Computed values

YScAlN₃ (space group I4mm, tetragonal), at 3 GPa by DFT (PBE) -> theoretical energy band gap 0.40 eV
MgPbF₆ (space group P4/mmm, tetragonal), at 6 GPa by r2SCAN meta-GGA -> density of states within about 0.2 eV of the Fermi energy 0.262 states/eV per atom
IrAgCdSn (space group P21), +1.6% biaxial strain in the (100) plane by revPBE -> density of states within about 0.2 eV of the Fermi energy 0.235 states/eV per atom
GeSi₃O₈ (space group Cmmm, orthorhombic), +3.38% shear strain between [010] and [001] by DFT (PBEsol) -> average distance from each atom to its closest neighbor 1.770 Å, shortest Ge–neighbor distance in the first coordination shell 1.860 Å, longest Ge–neighbour distance in the first coordination sphere 1.899 Å
InGa₃N₃As (space group P3m1, trigonal) by DFT-LDA -> E_form -0.30 eV per atom
Ga3PSb2 (space group Imm2) by PET-MAD-S 1.6 (machine-learned potential) -> K_0 56 GPa
ZrW2MoN4 (space group P2/m) by SevenNet-0 (machine-learned potential) -> K_0 355 GPa
BiSbSeTe2 (space group R3m), at 6 GPa by HSE06@PBE (remark: doubtful: the gap is so narrow that the bands may be crossed or inverted) -> theoretical energy band gap 0.05 eV
CuAu-ordered GaAlAs₂ by DFT (PBE) -> shear sound speed (polycrystalline) 3.049 km/s, Debye temperature (elastic) 350.7 K
alpha-Al2O3 (space group R-3c), -1.2% biaxial strain in the (0001) plane by DFT (PBE) -> cell volume per atom 8.6 Å³/atom; vs lab value: unstrained Al2O3 (R-3c): volume = 8.50 Å³/atom (diffraction)
LiOsGe2O6 (space group Fm-3m) by DFT (PBEsol) -> E_form -0.95 eV per atom
YScAl2O6 (space group I-42m) by MACE-MPA-0+D3(BJ) (machine-learned potential) -> lowest optical phonon frequency at Γ (imaginary shown as negative) -248.3 cm⁻¹
GeSiO₄ (space group P6̄m2, hexagonal), at 2 GPa by LAK -> average electron effective mass 0.54 m_e
MnFeNi₆ (space group P4/mmm, tetragonal), +3% uniaxial strain along [001] by DFT-LDA (remark: doubtful) -> density of states within about 0.2 eV of the Fermi energy 0.921 states/eV per atom
Cr₂AuPb₂ (space group I4₁/amd, tetragonal) by DFT (PBE) -> E_form 0.44 eV per atom
IrSn2 (space group Fm-3m), at 3 GPa by DFT-LDA -> theoretical energy band gap 0.00 eV; vs lab value: IrSn2 (Fm-3m) at ambient pressure: band gap = 0 eV (a metal, no gap)